Computed values

revPBE run on CsCl-type TlBr (remark: negative for an imaginary frequency, so the structure is unstable in this method; without LO-TO splitting) finished: highest zone-center phonon frequency = -25 cm⁻¹ [experiment: zone-centre TO phonon = 43 cm⁻¹ (infrared reflectivity oscillator fit)]
rVV10 run on Ti2InC (P63/mmc) (remark: without LO-TO splitting) finished: highest zone-center phonon frequency = 610 cm⁻¹
optB86b-vdW run on rock-salt NaBr (Fm-3m) (remark: without LO-TO splitting) finished: highest zone-center phonon frequency = 142 cm⁻¹ [experiment: NaBr (Fm-3m): highest zone-centre phonon = 135 cm⁻¹ (film, far-infrared transmission)]
B3LYP run on wurtzite GaN (remark: without LO-TO splitting) finished: highest zone-center phonon frequency = 688 cm⁻¹ [experiment: highest zone-centre phonon = 692 cm⁻¹ (300 K, inelastic x-ray scattering)]
vdW-DF2 run on 2H-WSe2 (remark: without LO-TO splitting) finished: highest zone-center phonon frequency = 273 cm⁻¹ [experiment: highest zone-centre phonon = 310 cm⁻¹ (resonant Raman scattering)]
optB88-vdW run on cubic perovskite ZrBaO3 (remark: without LO-TO splitting) finished: highest zone-center phonon frequency = 496 cm⁻¹ [experiment: highest zone-centre phonon = 516 cm⁻¹ (cubic perovskite, single crystal, infrared reflectivity with Kramers-Kronig analysis)]
PET-OMAD, harmonic, on a structure that the potential relaxed and DFT didn't run on ZrRb2F6 (P-3m1) (remark: without LO-TO splitting) finished: highest zone-center phonon frequency = 563 cm⁻¹
r2SCAN, harmonic run on YVO4 (I41/amd) (remark: without LO-TO splitting) finished: highest zone-center phonon frequency = 914 cm⁻¹ [experiment: highest zone-centre phonon = 891 cm⁻¹ (powder, FT-Raman)]
PET-OMat, harmonic, on a structure that the potential relaxed and DFT didn't run on sulvanite VCu3S4 (remark: without LO-TO splitting) finished: highest zone-center phonon frequency = 437 cm⁻¹
revTPSS run on B2 CsBr (remark: without LO-TO splitting) finished: highest zone-center phonon frequency = 64 cm⁻¹ [experiment: highest zone-centre phonon = 76.39 cm⁻¹ (measured phonon dispersion)]
r2SCAN, harmonic run on wulfenite (PbMoO4) (I41/a) (remark: without LO-TO splitting) finished: highest zone-center phonon frequency = 884 cm⁻¹ [experiment: highest zone-centre phonon = 866 cm⁻¹ (powder, Raman)]
HSEsol run on RbClO3 (R3m) (remark: without LO-TO splitting) finished: highest zone-center phonon frequency = 1014 cm⁻¹